Benchmark for epsilon-Fe2O3

### Volume
| source | value | notes |
|---|---|---|
| HSE | 10.59 Å³/atom | calculated |
| r2SCAN+U+rVV10 | 10.59 Å³/atom | calculated |
| r2SCAN+U | 10.68 Å³/atom | calculated |
| measured | 10.56 Å³/atom | diffraction |

### Formation energy
| source | value | notes |
|---|---|---|
| r2SCAN+U+rVV10 | -1.675 eV/atom | calculated |
| r2SCAN+U | -1.669 eV/atom | calculated |
| HSE | -1.733 eV/atom | calculated |
| measured | -797.9 kJ/mol, or -1.654 eV/atom | formation enthalpy, acid solution calorimetry |